Calculations on monoclinic N3 Ta1 W2 (space group Pm) with DFT-r2SCAN yield a cell volume per atom of 10.4 Å3/atom.
With DFT (LDA), we obtain for monoclinic Cd4 Mg1 S6 Zn1 (space group Pm) a cell volume per atom of 22.7 Å3/atom.
Calculations on HfZrO4 (space group Pc) with SevenNet-0 (machine-learned potential) yield a cell volume per atom of 11.5 Å3/atom.
Calculations on rhombohedral bismuth scandate (space group R3c) with optB86b-vdW yield a cell volume per atom of 13.6 Å3/atom. In the lab, BiScO3 (C2) shows a volume of 13.73 Å³/atom (diffraction).
Calculations on tetragonal Fe1 Ni1 (space group P4/nmm) with DFT-PBE yield a cell volume per atom of 11.4 Å3/atom. In experiments on Fe1 Ni1 (P4/mmm), the volume is 11.49 Å³/atom (diffraction).
Calculations on trigonal C5 Hf3 N1 W3 (space group P31m) with DFT (LDA) yield a cell volume per atom of 11.0 Å3/atom.
With SevenNet-l3i5 (machine-learned potential), we obtain for HfTeO5 (space group Pnma) a cell volume per atom of 19.3 Å3/atom.
With DFT-PBEsol, we obtain for α-cristobalite GeO2 (space group P41212) a cell volume per atom of 14.7 Å3/atom. Experiment gives GeO2 (P42/mnm) a volume of 9.26 Å³/atom (diffraction).
With DFT-PBEsol, we obtain for tetragonal Cu1 Si2 Zr1 (space group P4/nmm) a cell volume per atom of 15.1 Å3/atom.
Calculations on monoclinic chromium(II) bromide (space group C2/m) with MACE-MPA-0+D3(BJ) (machine-learned potential) (remark: not the ground state) yield a cell volume per atom of 26.2 Å3/atom.
With EAM (force field), we obtain for AgPd3 (space group Pm-3m) a cell volume per atom of 15.2 Å3/atom.
Calculations on tetragonal Ge1 Nb1 Sb1 (space group P4/nmm) with PET-OMat-S (machine-learned potential) yield a cell volume per atom of 19.5 Å3/atom.
With DFT-PBE, we obtain for VAg3 (space group Pm-3m) a cell volume per atom of 17.6 Å3/atom.
With DFT-PBE, we obtain for SrCaCrReO6 (space group F-43m) (remark: doubtful) a cell volume per atom of 11.9 Å3/atom.
Calculations on trigonal Al1 N2 Sc1 (space group P3m1) with PET-OMAD-S (machine-learned potential) yield a cell volume per atom of 12.3 Å3/atom.
With PET-OMat-S (machine-learned potential), we obtain for hexagonal Co1 Ni1 (space group P-6m2) a cell volume per atom of 10.8 Å3/atom.